Calculated properties

| formula | symmetry | case | theory | result | experimental value |
|---|---|---|---|---|---|
| nickel orthovanadate (Ni3V2O8) | #166 | element: Ni | PET-OMat, harmonic (on a structure that the potential relaxed and DFT didn't) | MLIP-predicted lowest ω_opt(Γ) (< 0 if imaginary) 144 cm-1; maximum phonon frequency at Γ from a machine-learned interatomic potential (no NAC) 821 cm-1; MLIP-predicted frequency of the softest cell-doubling mode (negative for an unstable mode) 87 cm-1; frequency of the most unstable phonon mode with a machine-learned interatomic potential (negative, or 0 if all modes are stable) 0 cm-1; highest phonon frequency from a machine-learned interatomic potential 890 cm-1; first moment of the normalised phonon DOS from a machine-learned potential 379 cm-1 | Ni3V2O8 (orthorhombic Kagome-staircase, Cmce): highest zone-centre phonon 885 cm⁻¹ (powder, 300 K, FTIR transmission) |
| Cd4Ga3Al5S16 | #82 | - | a learned potential, harmonic, on a structure that the potential relaxed and DFT didn't | MLIP-predicted lowest ω_opt(Γ) (< 0 if imaginary) 61 cm-1; maximum phonon frequency at Γ from a machine-learned interatomic potential (no NAC) 492 cm-1; MLIP-predicted frequency of the softest cell-doubling mode (negative for an unstable mode) 45 cm-1; frequency of the most unstable phonon mode with a machine-learned interatomic potential (negative, or 0 if all modes are stable) 0 cm-1; highest phonon frequency from a machine-learned interatomic potential 502 cm-1; first moment of the normalised phonon DOS from a machine-learned potential 248 cm-1 | - |
| Rb2Pb2O3 | #166 | - | a learned potential, harmonic, on a structure that the potential relaxed and DFT didn't | MLIP-predicted lowest ω_opt(Γ) (< 0 if imaginary) -78 cm-1; maximum phonon frequency at Γ from a machine-learned interatomic potential (no NAC) 667 cm-1; MLIP-predicted frequency of the softest cell-doubling mode (negative for an unstable mode) -80 cm-1; frequency of the most unstable phonon mode with a machine-learned interatomic potential (negative, or 0 if all modes are stable) -80 cm-1; highest phonon frequency from a machine-learned interatomic potential 699 cm-1 | - |
| ScBe2C2 | #164 | element: C | PET-MAD, harmonic (on a structure that the potential relaxed and DFT didn't) | MLIP-predicted lowest ω_opt(Γ) (< 0 if imaginary) 321 cm-1; maximum phonon frequency at Γ from a machine-learned interatomic potential (no NAC) 714 cm-1; MLIP-predicted frequency of the softest cell-doubling mode (negative for an unstable mode) 179 cm-1; frequency of the most unstable phonon mode with a machine-learned interatomic potential (negative, or 0 if all modes are stable) 0 cm-1; highest phonon frequency from a machine-learned interatomic potential 714 cm-1; first moment of the normalised phonon DOS from a machine-learned potential 479 cm-1 | - |
| Mg3Ni5Ga2H3 | #123 | element: H | a learned potential, harmonic, on a structure that the potential relaxed and DFT didn't | MLIP-predicted lowest ω_opt(Γ) (< 0 if imaginary) 70 cm-1; maximum phonon frequency at Γ from a machine-learned interatomic potential (no NAC) 1574 cm-1; MLIP-predicted frequency of the softest cell-doubling mode (negative for an unstable mode) 38 cm-1; frequency of the most unstable phonon mode with a machine-learned interatomic potential (negative, or 0 if all modes are stable) 0 cm-1; highest phonon frequency from a machine-learned interatomic potential 1597 cm-1; first moment of the normalised phonon DOS from a machine-learned potential 376 cm-1 | - |
| KLi2F3 | #36 | - | a learned potential, harmonic, on a structure that the potential relaxed and DFT didn't | MLIP-predicted lowest ω_opt(Γ) (< 0 if imaginary) 80 cm-1; maximum phonon frequency at Γ from a machine-learned interatomic potential (no NAC) 572 cm-1; MLIP-predicted frequency of the softest cell-doubling mode (negative for an unstable mode) -38 cm-1; frequency of the most unstable phonon mode with a machine-learned interatomic potential (negative, or 0 if all modes are stable) -38 cm-1; highest phonon frequency from a machine-learned interatomic potential 638 cm-1 | - |
| Ca2La2Cu4O9 | #12 | - | a learned potential, harmonic, on a structure that the potential relaxed and DFT didn't | MLIP-predicted lowest ω_opt(Γ) (< 0 if imaginary) 69 cm-1; maximum phonon frequency at Γ from a machine-learned interatomic potential (no NAC) 616 cm-1; MLIP-predicted frequency of the softest cell-doubling mode (negative for an unstable mode) 41 cm-1; frequency of the most unstable phonon mode with a machine-learned interatomic potential (negative, or 0 if all modes are stable) 0 cm-1; highest phonon frequency from a machine-learned interatomic potential 627 cm-1; first moment of the normalised phonon DOS from a machine-learned potential 298 cm-1 | - |
| S3O4Cl6 | #5 | - | PET-MAD, harmonic (on a structure that the potential relaxed and DFT didn't) | MLIP-predicted lowest ω_opt(Γ) (< 0 if imaginary) 41 cm-1; maximum phonon frequency at Γ from a machine-learned interatomic potential (no NAC) 1106 cm-1; MLIP-predicted frequency of the softest cell-doubling mode (negative for an unstable mode) 21 cm-1; frequency of the most unstable phonon mode with a machine-learned interatomic potential (negative, or 0 if all modes are stable) 0 cm-1; highest phonon frequency from a machine-learned interatomic potential 1119 cm-1; first moment of the normalised phonon DOS from a machine-learned potential 319 cm-1 | - |
| CsHg2I5 | #155 | element: Cs | a learned potential, harmonic, on a structure that the potential relaxed and DFT didn't | MLIP-predicted lowest ω_opt(Γ) (< 0 if imaginary) -9 cm-1; maximum phonon frequency at Γ from a machine-learned interatomic potential (no NAC) 164 cm-1; MLIP-predicted frequency of the softest cell-doubling mode (negative for an unstable mode) -6 cm-1; frequency of the most unstable phonon mode with a machine-learned interatomic potential (negative, or 0 if all modes are stable) -9 cm-1; highest phonon frequency from a machine-learned interatomic potential 169 cm-1 | - |
| Ta5Ni2Ge3 | #11 | - | PET-MAD, harmonic (on a structure that the potential relaxed and DFT didn't) | MLIP-predicted lowest ω_opt(Γ) (< 0 if imaginary) 63 cm-1; maximum phonon frequency at Γ from a machine-learned interatomic potential (no NAC) 301 cm-1; MLIP-predicted frequency of the softest cell-doubling mode (negative for an unstable mode) 33 cm-1; frequency of the most unstable phonon mode with a machine-learned interatomic potential (negative, or 0 if all modes are stable) 0 cm-1; highest phonon frequency from a machine-learned interatomic potential 307 cm-1; first moment of the normalised phonon DOS from a machine-learned potential 167 cm-1 | - |
| Cs3CrO4F | #140 | - | PET-MAD, harmonic (on a structure that the potential relaxed and DFT didn't) | MLIP-predicted lowest ω_opt(Γ) (< 0 if imaginary) 37 cm-1; maximum phonon frequency at Γ from a machine-learned interatomic potential (no NAC) 891 cm-1; MLIP-predicted frequency of the softest cell-doubling mode (negative for an unstable mode) 33 cm-1; frequency of the most unstable phonon mode with a machine-learned interatomic potential (negative, or 0 if all modes are stable) 0 cm-1; highest phonon frequency from a machine-learned interatomic potential 921 cm-1; first moment of the normalised phonon DOS from a machine-learned potential 258 cm-1 | - |
| LaNi2H7 | #38 | - | PET-MAD, harmonic (on a structure that the potential relaxed and DFT didn't) | MLIP-predicted lowest ω_opt(Γ) (< 0 if imaginary) 105 cm-1; maximum phonon frequency at Γ from a machine-learned interatomic potential (no NAC) 1520 cm-1; MLIP-predicted frequency of the softest cell-doubling mode (negative for an unstable mode) 50 cm-1; frequency of the most unstable phonon mode with a machine-learned interatomic potential (negative, or 0 if all modes are stable) 0 cm-1; highest phonon frequency from a machine-learned interatomic potential 1520 cm-1; first moment of the normalised phonon DOS from a machine-learned potential 765 cm-1 | - |
| Cs2Zn3N2S | #9 | - | PET-MAD, harmonic (on a structure that the potential relaxed and DFT didn't) | MLIP-predicted lowest ω_opt(Γ) (< 0 if imaginary) 29 cm-1; maximum phonon frequency at Γ from a machine-learned interatomic potential (no NAC) 688 cm-1; MLIP-predicted frequency of the softest cell-doubling mode (negative for an unstable mode) 15 cm-1; frequency of the most unstable phonon mode with a machine-learned interatomic potential (negative, or 0 if all modes are stable) 0 cm-1; highest phonon frequency from a machine-learned interatomic potential 691 cm-1; first moment of the normalised phonon DOS from a machine-learned potential 222 cm-1 | - |
| CuTa3S6 | #12 | - | PET-MAD, harmonic (on a structure that the potential relaxed and DFT didn't) | MLIP-predicted lowest ω_opt(Γ) (< 0 if imaginary) 21 cm-1; maximum phonon frequency at Γ from a machine-learned interatomic potential (no NAC) 446 cm-1; MLIP-predicted frequency of the softest cell-doubling mode (negative for an unstable mode) 3 cm-1; frequency of the most unstable phonon mode with a machine-learned interatomic potential (negative, or 0 if all modes are stable) 0 cm-1; highest phonon frequency from a machine-learned interatomic potential 446 cm-1; first moment of the normalised phonon DOS from a machine-learned potential 224 cm-1 | - |
| AgAlAsCl7 | P63mc | - | PET-MAD, harmonic (on a structure that the potential relaxed and DFT didn't) | MLIP-predicted lowest ω_opt(Γ) (< 0 if imaginary) -34 cm-1; maximum phonon frequency at Γ from a machine-learned interatomic potential (no NAC) 550 cm-1; MLIP-predicted frequency of the softest cell-doubling mode (negative for an unstable mode) -33 cm-1; frequency of the most unstable phonon mode with a machine-learned interatomic potential (negative, or 0 if all modes are stable) -34 cm-1; highest phonon frequency from a machine-learned interatomic potential 550 cm-1 | - |
| AgNiPt2O6 | #71 | - | PET-OMat, harmonic, on a structure that the potential relaxed and DFT didn't | MLIP-predicted lowest ω_opt(Γ) (< 0 if imaginary) 97 cm-1; maximum phonon frequency at Γ from a machine-learned interatomic potential (no NAC) 695 cm-1; MLIP-predicted frequency of the softest cell-doubling mode (negative for an unstable mode) 30 cm-1; frequency of the most unstable phonon mode with a machine-learned interatomic potential (negative, or 0 if all modes are stable) 0 cm-1; highest phonon frequency from a machine-learned interatomic potential 695 cm-1; first moment of the normalised phonon DOS from a machine-learned potential 354 cm-1 | - |
| SrCa2Br6 | Pbcn | - | a learned potential, harmonic, on a structure that the potential relaxed and DFT didn't | MLIP-predicted lowest ω_opt(Γ) (< 0 if imaginary) 20 cm-1; maximum phonon frequency at Γ from a machine-learned interatomic potential (no NAC) 254 cm-1; MLIP-predicted frequency of the softest cell-doubling mode (negative for an unstable mode) 13 cm-1; frequency of the most unstable phonon mode with a machine-learned interatomic potential (negative, or 0 if all modes are stable) 0 cm-1; highest phonon frequency from a machine-learned interatomic potential 258 cm-1; first moment of the normalised phonon DOS from a machine-learned potential 113 cm-1 | - |
| CsLiHgCl4 | #82 | - | a learned potential, harmonic, on a structure that the potential relaxed and DFT didn't | MLIP-predicted lowest ω_opt(Γ) (< 0 if imaginary) 41 cm-1; maximum phonon frequency at Γ from a machine-learned interatomic potential (no NAC) 346 cm-1; MLIP-predicted frequency of the softest cell-doubling mode (negative for an unstable mode) 20 cm-1; frequency of the most unstable phonon mode with a machine-learned interatomic potential (negative, or 0 if all modes are stable) 0 cm-1; highest phonon frequency from a machine-learned interatomic potential 381 cm-1; first moment of the normalised phonon DOS from a machine-learned potential 143 cm-1 | - |
| Na5Pu3O12 | #148 | element: Na | PET-OMat, harmonic (on a structure that the potential relaxed and DFT didn't) | MLIP-predicted lowest ω_opt(Γ) (< 0 if imaginary) -30 cm-1; maximum phonon frequency at Γ from a machine-learned interatomic potential (no NAC) 751 cm-1; MLIP-predicted frequency of the softest cell-doubling mode (negative for an unstable mode) -42 cm-1; frequency of the most unstable phonon mode with a machine-learned interatomic potential (negative, or 0 if all modes are stable) -42 cm-1; highest phonon frequency from a machine-learned interatomic potential 808 cm-1 | - |
| Ba2CuReO6 | Fm-3m | - | PET-OMat, harmonic (on a structure that the potential relaxed and DFT didn't) | MLIP-predicted lowest ω_opt(Γ) (< 0 if imaginary) -44 cm-1; maximum phonon frequency at Γ from a machine-learned interatomic potential (no NAC) 731 cm-1; MLIP-predicted frequency of the softest cell-doubling mode (negative for an unstable mode) -32 cm-1; frequency of the most unstable phonon mode with a machine-learned interatomic potential (negative, or 0 if all modes are stable) -44 cm-1; highest phonon frequency from a machine-learned interatomic potential 731 cm-1 | - |
| Y4Fe3C3 | #223 | - | a learned potential, harmonic, on a structure that the potential relaxed and DFT didn't | MLIP-predicted lowest ω_opt(Γ) (< 0 if imaginary) -20 cm-1; maximum phonon frequency at Γ from a machine-learned interatomic potential (no NAC) 938 cm-1; MLIP-predicted frequency of the softest cell-doubling mode (negative for an unstable mode) 33 cm-1; frequency of the most unstable phonon mode with a machine-learned interatomic potential (negative, or 0 if all modes are stable) -20 cm-1; highest phonon frequency from a machine-learned interatomic potential 938 cm-1 | - |
| Ba2Mn2O5 | I4/mmm | - | PET-OMat, harmonic, on a structure that the potential relaxed and DFT didn't | MLIP-predicted lowest ω_opt(Γ) (< 0 if imaginary) 92 cm-1; maximum phonon frequency at Γ from a machine-learned interatomic potential (no NAC) 511 cm-1; MLIP-predicted frequency of the softest cell-doubling mode (negative for an unstable mode) 66 cm-1; frequency of the most unstable phonon mode with a machine-learned interatomic potential (negative, or 0 if all modes are stable) 0 cm-1; highest phonon frequency from a machine-learned interatomic potential 511 cm-1; first moment of the normalised phonon DOS from a machine-learned potential 229 cm-1 | - |
| KNaCaCl4 | Imma | - | a learned potential, harmonic, on a structure that the potential relaxed and DFT didn't | MLIP-predicted lowest ω_opt(Γ) (< 0 if imaginary) 56 cm-1; maximum phonon frequency at Γ from a machine-learned interatomic potential (no NAC) 269 cm-1; MLIP-predicted frequency of the softest cell-doubling mode (negative for an unstable mode) -18 cm-1; frequency of the most unstable phonon mode with a machine-learned interatomic potential (negative, or 0 if all modes are stable) -18 cm-1; highest phonon frequency from a machine-learned interatomic potential 306 cm-1 | - |
| TlLaBr6 | #146 | - | PET-MAD, harmonic (on a structure that the potential relaxed and DFT didn't) | MLIP-predicted lowest ω_opt(Γ) (< 0 if imaginary) 32 cm-1; maximum phonon frequency at Γ from a machine-learned interatomic potential (no NAC) 169 cm-1; MLIP-predicted frequency of the softest cell-doubling mode (negative for an unstable mode) 15 cm-1; frequency of the most unstable phonon mode with a machine-learned interatomic potential (negative, or 0 if all modes are stable) 0 cm-1; highest phonon frequency from a machine-learned interatomic potential 184 cm-1; first moment of the normalised phonon DOS from a machine-learned potential 91 cm-1 | - |
| spinel Co2TiO4 | Fd-3m | - | PET-OMat, harmonic, on a structure that the potential relaxed and DFT didn't | MLIP-predicted lowest ω_opt(Γ) (< 0 if imaginary) 135 cm-1; maximum phonon frequency at Γ from a machine-learned interatomic potential (no NAC) 727 cm-1; MLIP-predicted frequency of the softest cell-doubling mode (negative for an unstable mode) 103 cm-1; frequency of the most unstable phonon mode with a machine-learned interatomic potential (negative, or 0 if all modes are stable) 0 cm-1; highest phonon frequency from a machine-learned interatomic potential 753 cm-1; first moment of the normalised phonon DOS from a machine-learned potential 333 cm-1 | Co2TiO4 (alloy, Fd-3m): highest zone-centre phonon 701.8 cm⁻¹ (Raman) |
| Na2UF6 | P-3 | - | PET-OMat, harmonic (on a structure that the potential relaxed and DFT didn't) | MLIP-predicted lowest ω_opt(Γ) (< 0 if imaginary) 59 cm-1; maximum phonon frequency at Γ from a machine-learned interatomic potential (no NAC) 461 cm-1; MLIP-predicted frequency of the softest cell-doubling mode (negative for an unstable mode) 27 cm-1; frequency of the most unstable phonon mode with a machine-learned interatomic potential (negative, or 0 if all modes are stable) 0 cm-1; highest phonon frequency from a machine-learned interatomic potential 471 cm-1; first moment of the normalised phonon DOS from a machine-learned potential 212 cm-1 | - |
| C6P2O5 | #150 | - | PET-MAD, harmonic (on a structure that the potential relaxed and DFT didn't) | MLIP-predicted lowest ω_opt(Γ) (< 0 if imaginary) -105 cm-1; maximum phonon frequency at Γ from a machine-learned interatomic potential (no NAC) 1457 cm-1; MLIP-predicted frequency of the softest cell-doubling mode (negative for an unstable mode) -105 cm-1; frequency of the most unstable phonon mode with a machine-learned interatomic potential (negative, or 0 if all modes are stable) -105 cm-1; highest phonon frequency from a machine-learned interatomic potential 1462 cm-1 | - |
| LiAlPoTe | I212121 | - | PET-MAD, harmonic, on a structure that the potential relaxed and DFT didn't | MLIP-predicted lowest ω_opt(Γ) (< 0 if imaginary) 42 cm-1; maximum phonon frequency at Γ from a machine-learned interatomic potential (no NAC) 331 cm-1; MLIP-predicted frequency of the softest cell-doubling mode (negative for an unstable mode) 30 cm-1; frequency of the most unstable phonon mode with a machine-learned interatomic potential (negative, or 0 if all modes are stable) 0 cm-1; highest phonon frequency from a machine-learned interatomic potential 358 cm-1; first moment of the normalised phonon DOS from a machine-learned potential 184 cm-1 | - |
| Li2SrOs2O7 | #139 | - | PET-OMat, harmonic, on a structure that the potential relaxed and DFT didn't | MLIP-predicted lowest ω_opt(Γ) (< 0 if imaginary) 87 cm-1; maximum phonon frequency at Γ from a machine-learned interatomic potential (no NAC) 697 cm-1; MLIP-predicted frequency of the softest cell-doubling mode (negative for an unstable mode) -95 cm-1; frequency of the most unstable phonon mode with a machine-learned interatomic potential (negative, or 0 if all modes are stable) -95 cm-1; highest phonon frequency from a machine-learned interatomic potential 785 cm-1 | - |
| ordered Ba0.2Sr0.8O | #139 | - | a learned potential, harmonic, on a structure that the potential relaxed and DFT didn't | MLIP-predicted lowest ω_opt(Γ) (< 0 if imaginary) 67 cm-1; maximum phonon frequency at Γ from a machine-learned interatomic potential (no NAC) 456 cm-1; MLIP-predicted frequency of the softest cell-doubling mode (negative for an unstable mode) 38 cm-1; frequency of the most unstable phonon mode with a machine-learned interatomic potential (negative, or 0 if all modes are stable) 0 cm-1; highest phonon frequency from a machine-learned interatomic potential 506 cm-1; first moment of the normalised phonon DOS from a machine-learned potential 212 cm-1 | - |
| MgU2O2Te2 | #115 | - | PET-OMat, harmonic (on a structure that the potential relaxed and DFT didn't) | MLIP-predicted lowest ω_opt(Γ) (< 0 if imaginary) 53 cm-1; maximum phonon frequency at Γ from a machine-learned interatomic potential (no NAC) 383 cm-1; MLIP-predicted frequency of the softest cell-doubling mode (negative for an unstable mode) 7 cm-1; frequency of the most unstable phonon mode with a machine-learned interatomic potential (negative, or 0 if all modes are stable) 0 cm-1; highest phonon frequency from a machine-learned interatomic potential 418 cm-1; first moment of the normalised phonon DOS from a machine-learned potential 166 cm-1 | - |
| MgPtSi | #62 | - | PET-MAD, harmonic (on a structure that the potential relaxed and DFT didn't) | MLIP-predicted lowest ω_opt(Γ) (< 0 if imaginary) 45 cm-1; maximum phonon frequency at Γ from a machine-learned interatomic potential (no NAC) 376 cm-1; MLIP-predicted frequency of the softest cell-doubling mode (negative for an unstable mode) 38 cm-1; frequency of the most unstable phonon mode with a machine-learned interatomic potential (negative, or 0 if all modes are stable) 0 cm-1; highest phonon frequency from a machine-learned interatomic potential 382 cm-1; first moment of the normalised phonon DOS from a machine-learned potential 200 cm-1 | - |